{"compound": "Al6Pt4RhRu", "space_group": "I4/mmm, tetragonal", "method": "DFT-PBEsol", "remark": "without LO-TO splitting", "highest Γ-point phonon frequency [1/cm]": 372}
{"compound": "CaCdCs2Sb2", "space_group": "P-4m2, tetragonal", "method": "DFT-r2SCAN", "wavenumber of the lowest-lying optical phonon at the Brillouin zone centre (negative if imaginary) [1/cm]": 47.42, "average κL at room temperature [W m-1 K-1]": 1.052, "lattice thermal conductivity perpendicular to the c axis at room temperature [W m-1 K-1]": 1.292, "lattice thermal conductivity κL along c at room temperature [W m-1 K-1]": 0.573, "mean κ_lat of the monoisotopic crystal at room temperature [W m-1 K-1]": 1.057}
{"compound": "BaSnF6", "space_group": "R-3m", "method": "HSE06+BSE", "binding energy of the first direct exciton [eV]": 2.122, "energy of the first bright exciton [eV]": 6.104, "index of refraction n at a wavelength of 589 nm accounting for electron-hole attraction": 1.587}
{"compound": "CdLa3O", "space_group": "Pm-3m, cubic", "system": "+2% uniaxial strain along [110], other dimensions held", "method": "HSE12s", "elastic strain energy [meV per atom]": 3.758, "uniaxial stress (tension positive) [GPa]": 2.227}
{"compound": "AgAlIn4Te8", "space_group": "P-42m, tetragonal", "method": "PET-OMAD-S (machine-learned potential)", "E_f [eV per atom]": -0.27}
{"compound": "PtRh", "space_group": "I4_1/amd, tetragonal", "method": "DFT-PBEsol", "remark": "without LO-TO splitting", "highest Γ-point phonon frequency [1/cm]": 222}
{"compound": "Al2GaN3", "space_group": "P3m1, trigonal", "system": "-3% uniaxial strain along [0001]", "method": "DFT-PBEsol", "elastic strain energy [meV per atom]": 12.41, "uniaxial stress (tension positive) [GPa]": -11.91}
{"compound": "CHf2N2Zr", "space_group": "I4/mmm, tetragonal", "method": "DFT-r2SCAN", "unit-cell parameter a [Å]": 3.238, "c lattice constant [Å]": 13.82, "mass density [g/cm³]": 11.19, "mean nearest-neighbour distance [Å]": 2.273}
{"compound": "TaW4", "space_group": "R-3m, rhombohedral", "system": "+2% biaxial strain in the (11-20) plane", "method": "DFT-r2SCAN", "perpendicular strain ε⊥ along the (11-20) normal [%]": -1.781}
{"compound": "AgHg2InS3Se", "space_group": "Cm, monoclinic", "method": "PET-OMat-S (machine-learned potential)", "polycrystalline transverse sound velocity [km/s]": 1.556, "θD from the mean sound velocity [K]": 173.6}
{"compound": "Al6SbAsTe4", "space_group": "C2/m", "method": "DFT-HSE06", "calculated energy gap [eV]": 0.00}
{"compound": "A15 V3Ir", "space_group": "Pm-3n", "system": "+3.6% biaxial strain in the (111) plane, other dimensions held", "method": "PET-OMAD-S (machine-learned potential)", "remark": "without LO-TO splitting", "highest Γ-point phonon frequency [1/cm]": 277}
{"compound": "CsNaO4Os", "space_group": "I-4, tetragonal", "method": "DFT (LDA)", "calculated smallest valence-to-conduction band gap at the same k-point [eV]": 1.122}
{"compound": "BaPtZnIn", "space_group": "Cm", "method": "optB88-vdW", "near-Fermi-level density of states (DOS, window half-width ≈ 0.4 eV) [states/eV per atom]": 0.585}
{"compound": "Hf2Mo2V", "space_group": "R-3m, rhombohedral", "method": "BLYP", "mean atomic volume [Å3/atom]": 18.2}
{"compound": "Bi2CaMg5N2", "space_group": "I4/mmm, tetragonal", "method": "DFT-r2SCAN", "E_f [eV per atom]": -0.74}
{"compound": "Ga4NP3", "space_group": "Pmm2", "method": "DFT-r2SCAN", "unit-cell parameter a [Å]": 3.692, "cell length b [Å]": 7.431, "c lattice constant [Å]": 5.167, "mass density [g/cm³]": 4.520, "mean nearest-neighbour distance [Å]": 2.164}
{"compound": "alpha-stannous selenide", "system": "-0.8% uniaxial strain along [100]", "method": "rVV10", "calculated energy gap [eV]": 0.57, "measured": "unstrained SnSe (orthorhombic (GeS-type, Pnma)): band gap 0.89 eV (single crystal, 300 K, optical absorption)"}
{"compound": "rock-salt caesium fluoride", "system": "+1.6% uniaxial strain along [001], other dimensions held", "method": "DFT (LDA)", "remark": "doubtful", "hole effective mass (harmonic mean over directions) [m₀]": 1.901}
{"compound": "AsCHfTi", "space_group": "P-6m2, hexagonal", "method": "DFT-r2SCAN", "mass density [g/cm³]": 8.911, "mean nearest-neighbour distance [Å]": 2.359, "unit-cell parameter a [Å]": 3.345, "c lattice constant [Å]": 12.05, "Hf-site bond length averaged over the 3 nearest neighbours [Å]": 2.287}
{"compound": "GeSi4C4Sn", "space_group": "I-4", "method": "DFT-HSE06", "calculated smallest valence-to-conduction band gap at the same k-point [eV]": 1.875}
{"compound": "CGe11", "space_group": "P3m1, trigonal", "method": "DFT-PBEsol", "θD from the mean sound velocity [K]": 352.3}
{"compound": "F2HTl", "space_group": "R-3m, rhombohedral", "method": "DFT-PBEsol", "B0 [GPa]": 24}
{"compound": "VNb2", "space_group": "I4/mmm", "method": "BEEF-vdW", "remark": "without LO-TO splitting", "highest Γ-point phonon frequency [1/cm]": 201}